Simulation summary

- AlAsO4 in F-43m: DFT (PBEsol) volume per atom 20 Å³/atom [experiment: AlAsO4 (P3121): volume 13.68 Å³/atom (diffraction)]
- Ag2CuSbSe4 in No. 82: rev-vdW-DF2 (remark: doubtful: it includes the strain energy of another functional's geometry) formation energy from the elements -0.1 eV atom⁻¹
- Rh6Al2B in No. 225: PET-MAD-S 1.6 (machine-learned potential) arithmetic mean of the Voigt and Reuss shear moduli 99.15 GPa, Young's modulus (Voigt–Reuss–Hill average) 259.9 GPa, stiffness matrix element C11 335.9 GPa, stiffness matrix element C12 175.3 GPa, stiffness matrix element C44 114.2 GPa, polycrystalline Poisson's ratio ν (Hill average) 0.311
- PbRu2O6 in No. 162, on the lattice of PbMn2O6: HSE12s (remark: doubtful) calculated electronic band gap 0.5 eV
- OsSi4Sb4 in No. 1: DFT (r2SCAN) volume per atom 23 Å³/atom
- Hf2GeN4 in No. 122, +2.4% uniaxial strain along [001], other dimensions held: DFT (r2SCAN) lowest zone-centre optic mode frequency (negative when imaginary) 75.54 cm-1, mean clamped-ion dielectric constant 6.783, zero-frequency electronic refractive index (directional average) 2.604, optical anisotropy Δn (n_e − n_o) 0.113
- Al3P2As in P3m1, at 3 GPa: DFT (r2SCAN) lowest zone-centre optic mode frequency (negative when imaginary) 80.99 cm-1, orientation-averaged phonon thermal conductivity at room temperature 62.16 W/m·K, lattice thermal conductivity κ_⊥ (normal to c) at room temperature 70.33 W/m·K, lattice contribution to the c-axis thermal conductivity at room temperature 45.82 W/m·K, direction-averaged lattice contribution to the thermal conductivity at room temperature with every element isotopically pure 62.16 W/m·K
- ScCuNiSn in No. 216: MS2 volume per atom 15 Å³/atom
- K2PdO3 in No. 12: DFT (PBEsol) Debye temperature derived from elastic moduli 402.9 K
- Fe7Pd in No. 166: hybrid DFT (HSE06) net spin moment 2.7 μB per atom
- Ba2SrO3 in No. 71, +3% uniaxial strain along [010]: DD-r2SCANH calculated minimum direct band gap 4.890 eV
- Si5C in P3m1: hybrid DFT (HSE06) (remark: without LO-TO splitting) ω_max(Γ) 757 cm-1